Calculated properties

BeZn2S3 (beryllium zinc sulfide) [P3m1, #156], +1% (10-10) biaxial strain by GLLB-SC -> hole mass (harmonic mean over directions) 0.503 m_e
hexagonal La2O2S [P-3m1, #164], at p = 8 GPa by DFT (PBEsol) -> hole mass (harmonic mean over directions) 1.579 m_e, shear modulus (Hill average) 59.73 GPa, Young's modulus (Hill average) 157.2 GPa, elastic constant C11 217.8 GPa, elastic constant C12 118.5 GPa
BGaPSb [P3m1, #156] by DFT (PBEsol) -> hole mass (harmonic mean over directions) 0.234 m_e, shear modulus (Hill average) 65.10 GPa, Young's modulus (Hill average) 157.9 GPa, elastic constant C11 192.6 GPa, elastic constant C12 49.02 GPa
Li2O (lithium oxide) [Fm-3m, #225] by RPBE -> hole mass (harmonic mean over directions) 1.379 m_e
BeZnS2 (beryllium zinc sulfide) [P-4m2, #115] by DFT (PBE) -> hole mass (harmonic mean over directions) 0.447 m_e
CaMg2Bi2 intermetallic [P-3m1, #164] by r2SCAN meta-GGA -> hole mass (harmonic mean over directions) 0.149 m_e [lab value: hole mass = 0.46 m_e (single crystal, density-of-states mass from room-temperature Seebeck and Hall data)]
BrKO3 [R3m, #160], +3.6% (0001) biaxial strain by WC -> hole mass (harmonic mean over directions) 2.781 m_e
delafossite ScCuO2 [R-3m], +3% biaxial strain in the (10-10) plane by DFT (PBEsol) (remark: doubtful) -> hole mass (harmonic mean over directions) 0.933 m_e